Calculated properties

Formula  Space group  Case  lab value  Method  Remark  Calculated direct band gap [eV]
K2AgTlF6  Fm-3m  -  -  DFT (PBEsol)  -  0.192
BaLi4N2  I4_1/amd, no. 141  +0.5% biaxial strain in the (110) plane  -  DFT (PBEsol)  -  1.023
Mg3S2Se2Zn  I4/mmm, no. 139  +0.75% uniaxial strain along [100]  -  HSE06@PBE  -  2.017
cubic BaO3Zr  Pm-3m, no. 221  +1% biaxial strain in the (110) plane  unstrained BaO3Zr (cubic perovskite, Pm-3m): smallest direct gap = 4.89 eV (UV-visible transmittance)  PBE0  -  5.561
Na2O  Pn-3m  -  -  revPBE  -  0.685
Al4As3Sb  P-43m, no. 215  +0.75% biaxial strain in the (001) plane  -  HSE06@PBE  -  1.289
Ge2O8SiZr  Cmmm, no. 65  -1.6% biaxial strain in the (001) plane  -  DFT (PBE)  -  2.274
Ge9Si  I-4m2, no. 119  +1.5% shear strain between [100] and [001]  -  DFT (PBEsol)  doubtful: the gap is so narrow that the bands may be crossed or inverted  0.164
AlGaO3  Cm, no. 8  -2.4% biaxial strain in the (100) plane  AlGaO3 (alloy, R-3c): band gap = 6.45 eV (film, XPS energy-loss onset)  PBE0@PBE  -  6.056
Na2ZnBr4  Pnma  -2.25% biaxial strain in the (001) plane  -  HSE06@PBE  -  4.977
La2O7Si2  Fd-3m, no. 227  -2.4% uniaxial strain along [001]  -  HSE06 hybrid DFT  -  5.510
S2Se4Zr3  P-3m1, no. 164  -  -  PBE+D3(BJ)  -  0.890
InSb  F-43m, no. 216  on the lattice of GaSb  unstrained InSb (ZnS type, F-43m): band gap = 0.17 eV (298 K)  PBE0  -  2.198
AlCl6Cs2Na  Fm-3m, no. 225  -1% biaxial strain in the (001) plane  -  DFT (PBE)  -  4.200
NaCl-type BrNa  -  -  band gap = 7.5 eV (NaCl structure, approximate value)  DFT (PBEsol)  -  4.080
CdP2Sn chalcopyrite  -  -  band gap = 1.17 eV (chalcopyrite, direct, lowest interband transition A)  HSE06 hybrid DFT  -  1.164